According to r2SCAN+rVV10, tetragonal InAl₄As₅ [I4̄, No. 82] has a formation energy of -0.6 eV/atom.
According to a thermal average over PBEsol's bands (fitted to HSE06's), ZnIn2GeP4 [I-42m] (carriers: electrons) has an electrons' conductivity mass on HSE06's bands of 0.180 mₑ.
At the G0W0 from r2SCAN, with spin-orbit coupling where it matters, averaged at 300 K, over all directions level, monoclinic Cd₂Ge₂AsP₃ [C2, No. 5] (start: r²SCAN, carriers: holes) shows a mean hole mass by G0W0 of 0.30 mₑ.
According to HSE06+D3, AgSn2P3 [Cmc21] has a computed band gap of 1.0 eV.
According to r2SCAN+rVV10, tetragonal Mg₂CdSb₂ [P4₂/nmc, No. 137] (temperature: 300) has a lattice thermal conductivity in its best direction at 300 K by the Boltzmann equation in r2SCAN of 1.39 W/(m K), a mean lattice thermal conductivity with one isotope of each element at 300 K by the Boltzmann equation in r2SCAN of 1.32 W/(m K), a share of the heat-carrying phonons' scattering that is by four-phonon collisions at 300 K by the Boltzmann equation in r2SCAN of 16.9 %, a free path beyond which half of the heat is carried at 300 K by the Boltzmann equation in r2SCAN of 39.0 nm, a lattice thermal conductivity along a at 300 K by the Boltzmann equation in r2SCAN of 1.39 W/(m K) and a lattice thermal conductivity along b at 300 K by the Boltzmann equation in r2SCAN of 1.39 W/(m K).
At the r2SCAN level, K2CuVS4 [Fddd] shows a magnetic moment of 0.0 μB/atom.
According to r2SCAN, AgUS3 [C2/m] has a largest atomic moment of 1.27 μB, a magnetisation of 0.00 T and a lead of parallel spins over the best other order of -10 meV per magnetic atom.
At the r2SCAN level, tetragonal Hf₃CuSi₃As₃ [P4/nmm, No. 129] shows a volume of 17 Å³/atom.
In the lab, AlSb (F-43m) shows a volume of 28.86 Å³/atom (diffraction). At the r2SCAN level, wurtzite AlSb [P63mc] shows a volume of 29 Å³/atom.
According to r2SCAN, trigonal ZrNbBeB₃ [P3m1, No. 156] has a resistivity at 300 K of a square wire 8 nm wide in r2SCAN of 42.3 μΩ cm.
At the r2SCAN level, the (101̄1) surface of rhombohedral CdS [R3m, No. 160] shows a surface energy of 0.6 J/m2.
According to r2SCAN, rhombohedral Tb₄YN₃ [R3m, No. 160] has a highest vibration at Γ, without the longitudinal shift of 499 cm⁻¹, a lowest optical vibration of 15 cm⁻¹ and a frequency of Y in step with its own copies of 164 cm⁻¹.
According to r2SCAN, tetragonal BeSb₂ [I4₁/amd, No. 141] has a volume of 27 Å³/atom.
At the HSE06 level, trigonal MgZnTe₂ [P3m1, No. 156] shows a computed least direct gap of 2.29 eV and a computed band gap with spin-orbit coupling of 1.99 eV.
At the r2SCAN level, the (100) surface of orthorhombic Li₂SiP₂ [Fdd2, No. 43] shows a surface energy of 0.7 J/m2.
According to r2SCAN, for the best-conducting or the mean polarisation, Ga3GeO6 [Ia-3] has an energy of the lowest plasmon for the best-conducting or the mean polarisation of 0.89 eV.
According to DEVSIM, from AMSET on HSE06's bands, trigonal PbGe₂O₆ [P321, No. 150] (carriers: electrons, level: amset-hse06, length: 40, thickness: 5, oxide: 1.5, gates: 1, supply: 1, off: -10) has an on-current of the n-type transistor of 896 μA/μm.
According to r2SCAN, orthorhombic B₅CN₄ [Immm, No. 71] has a volume of 10 Å³/atom.
At the r2SCAN level, Nb3Mo2ReAl2 [C2] shows a magnetic moment of 0.0 μB/atom.
At the r2SCAN level, tetragonal Na₈PdGa [P4/nmm, No. 129] shows a formation energy of -0.1 eV/atom.
At the r2SCAN level, monoclinic Ca₂AuBi [P2₁/m, No. 11] shows a volume of 29 Å³/atom.
At the r2SCAN level, BPON2 [Cc] shows a volume of 9 Å³/atom.
At the r2SCAN level, orthorhombic InSn₂Te₂Se [Imm2, No. 44] shows a magnetic moment of 0.0 μB/atom.
At the r2SCANh level, tetragonal Ba₂HgMoO₆ [I4/m, No. 87] shows a magnetic moment of 0.0 μB/atom.
According to r2SCAN+rVV10, orthorhombic LiGaAs₄ [F222, No. 22] has a formation energy of -0.3 eV/atom.
According to r2SCAN, orthorhombic ZrSnO₄ [Cmmm, No. 65] has a mean linear thermal expansion at 300 K in the full quasi-harmonic approximation by r2SCAN of 3.3 10⁻⁶/K, a share of the positive part of the expansion at 300 K that modes with a negative Grüneisen parameter cancel, by r2SCAN of 19 % and a ratio of the lattice thermal conductivity to the linear expansion at 300 K in r2SCAN of 9.16 MW/m.
According to r2SCAN, trigonal AlSi₃C₃N [P3m1, No. 156] has a formation energy of -0.6 eV/atom.
In the lab, HfSi2 (Cmcm) shows a volume of 16.23 Å³/atom (diffraction). At the r2SCAN level, HfSi2 [Fddd] shows a volume of 16 Å³/atom.
At the r2SCAN+rVV10 level, monoclinic Mo₂Te₃Se [Pm, No. 6] shows a density of 7.35 g/cm³, an energy above competing phases of 17 meV/atom and a cohesive energy of 4.10 eV/atom.
According to r2SCAN, orthorhombic CoNi₂ [Cmcm, No. 63] has a shear modulus of 97 GPa and a Young's modulus of 253 GPa.
According to r2SCAN, Li2B [Immm] has a formation energy of -0.1 eV/atom.
According to r2SCAN+U, monoclinic AcCrO₄ [P2₁/c, No. 14] has a bulk modulus of 99 GPa.